Computed values

With r2SCAN+D3(BJ), we obtain for C6H2B2Cl2O4 (P-1) (at 2 GPa) (remark: doubtful) a direction-averaged hole mass mh (harmonic mean) of 1.474 mₑ. Calculations on H2TaNbO6 (R3, No. 146) with DFT (PBEsol) yield a mean atomic volume of 8.9 Å3/atom. Calculations on La4Pd5In (P4/mmm, No. 123) with r2SCAN meta-GGA yield a K0 of 78 GPa. With DFT (PBEsol), we obtain for CoPd2 (Immm, No. 71) (spins up-up-down-down) a DOS within ~0.4 eV of EF of 1.286 states/eV per atom and a highest spin magnetic moment among all atomic sites of 1.990 Bohr magnetons. With DFT (PBEsol), we obtain for rock-salt YSe (Fm-3m, No. 225) (at 3 GPa) a DOS within ~0.2 eV of EF of 0.471 states/eV per atom and a ⟨vF⟩ of 8.797 10⁵ m/s. Calculations on SnSeO (P31, No. 144) with DFT (PBEsol) yield a K0 of 20 GPa. With HSE06 hybrid DFT, we obtain for Na2Al2As3 (P21/c, No. 14) (+2.4% biaxial strain in the (010) plane) a computed VBM–CBM gap of 1.84 eV. Calculations on La3Pt2N3P2 (I4/mmm) with r2SCAN meta-GGA yield an enthalpy of formation of -1.24 eV atom⁻¹. In experiments on SrCuSF (P4/nmm), the band gap is 3.1 eV. With r2SCAN meta-GGA, we obtain for SrCuSF (P4/nmm) a computed minimum direct energy gap of 2.059 eV. Calculations on WNi4 (I4/m) with HSE06 hybrid DFT yield an enthalpy of formation of 0.06 eV atom⁻¹. Measurements on C2H18CdN2O12S2 (P-1) find a volume of 9.09 Å³/atom (293 K, diffraction). Calculations on C2H18CdN2O12S2 (P-1) with r2SCAN+D3(BJ) yield a mean atomic volume of 8.8 Å3/atom. With optPBE-vdW, we obtain for Be4OsGe (F-43m, No. 216) a K0 of 170 GPa. Calculations on CsMg3ZnPAs2 (Pmm2) with HSE06 hybrid DFT yield a photon energy at which the absorption coefficient reaches 10 μm⁻¹ of 2.922 eV, a reflectance at 589 nm of 25.52 %, a n at 589 nm of 3.037, an optical constant k at λ = 589 nm of 0.116, a n at 193 nm of 1.304 and an optical constant k at λ = 193 nm of 2.214. In experiments on unstrained CuAlTe2 (chalcopyrite, I-42d), the band gap is 2.06 eV (300 K). Calculations on chalcopyrite CuAlTe2 (+1.6% uniaxial strain along [100], other dimensions held) with DFT (PBEsol) yield a computed minimum direct energy gap of 1.052 eV. Calculations on Ca2Cu2AsSb (Pmmn, No. 59) with r2SCAN meta-GGA yield a mean atomic volume of 21.7 Å3/atom. Calculations on Ba6NiCu (P-31c, No. 163) with DFT-LDA yield a mean atomic volume of 43.0 Å3/atom. Calculations on LaCoH5 (Immm, No. 71) (at 6 GPa) with TASK yield a DOS within ~0.2 eV of EF of 0.082 states/eV per atom. Calculations on Fe5Ru4Si3 (Imm2, No. 44) with r2SCAN meta-GGA yield a mean atomic volume of 12.2 Å3/atom. Calculations on SrMg2InGe (I4mm, No. 107) with PET-MAD-S 1.6 (machine-learned potential) yield a wavenumber of the lowest-lying optical phonon at the Brillouin zone centre (negative if imaginary) of 46.24 cm^-1. With TM, we obtain for ordered GaSe0.75S0.25 (Cm, No. 8) (Cm order with 50% unlike pairs) (remark: doubtful: it includes the strain energy of another functional's geometry) an energy measured from that of the Cm ordering with an unlike-pair fraction of 39% of -1.510 meV atom⁻¹. With SevenNet-l3i5+D3(BJ) (machine-learned potential), we obtain for LaSnO2Br (I4mm, No. 107) an elastic modulus C44 of 16.99 GPa, a Poisson's ratio (Voigt–Reuss–Hill average) of 0.243, a longitudinal acoustic velocity (polycrystalline average) of 3.211 km/s, an isotropic aggregate VS of 1.869 km/s and a Debye temperature from elastic constants of 224.4 K. With r2SCAN+rVV10, we obtain for V12Cu3Ni (I4/mmm, No. 139) a computed VBM–CBM gap of 0.00 eV. Calculations on tetragonal CaTiO3 (I4/mcm, No. 140) with rigid-ion Morse (force field) yield a wavenumber of the lowest-lying optical phonon at the Brillouin zone centre (negative if imaginary) of -94.69 cm^-1. Calculations on RhCu6 (R-3m, No. 166) with r2SCAN meta-GGA yield an a-axis lattice constant of 4.068 Å, a c-axis length of 17.48 Å, a mass per unit volume of 9.629 g/cm^3 and an average nearest-neighbor distance of 2.435 Å. With HSE06+BSE, we obtain for MgAl2GeO6 (R-3, No. 148) a lowest direct exciton binding energy of 0.667 eV, an energy of the first bright exciton of 6.195 eV, a photon energy at which the absorption coefficient reaches 10 μm⁻¹ of 6.014 eV, a reflectance at 589 nm of 8.366 % and a n at 589 nm of 1.814. With DFT-LDA, we obtain for MgPbSe2 (C2/m) a mean atomic volume of 24.3 Å3/atom. With r2SCAN+D3(BJ), we obtain for C10H8I2F2N2Pt (P-1, No. 2) (at 0.5 GPa) a mean atomic volume of 12.8 Å3/atom. With GW (G0W0@HSE06), we obtain for Hf3ZrO8 (Amm2) a computed VBM–CBM gap of 6.53 eV. With WC, we obtain for FeAg3 (Pm-3m) (remark: not the ground state) a mean atomic volume of 16.0 Å3/atom. Calculations on C5H3I2N (Fmm2) (at 1 GPa) with HSE06+D3 yield a computed VBM–CBM gap of 3.91 eV. Calculations on HfCoPdIn (P42/mmc) with r2SCAN meta-GGA (remark: doubtful) yield a DOS within ~0.4 eV of EF of 0.397 states/eV per atom, a spin polarization near the Fermi level of 9.42 % and a highest spin magnetic moment among all atomic sites of 1.530 Bohr magnetons. Calculations on SrAu2 (P6/mmm, No. 191) with PET-OMat-S (machine-learned potential) yield an elastic modulus C44 of 15.86 GPa, a Poisson's ratio (Voigt–Reuss–Hill average) of 0.359, a longitudinal acoustic velocity (polycrystalline average) of 2.534 km/s, an isotropic aggregate VS of 1.190 km/s and a Debye temperature from elastic constants of 133.8 K.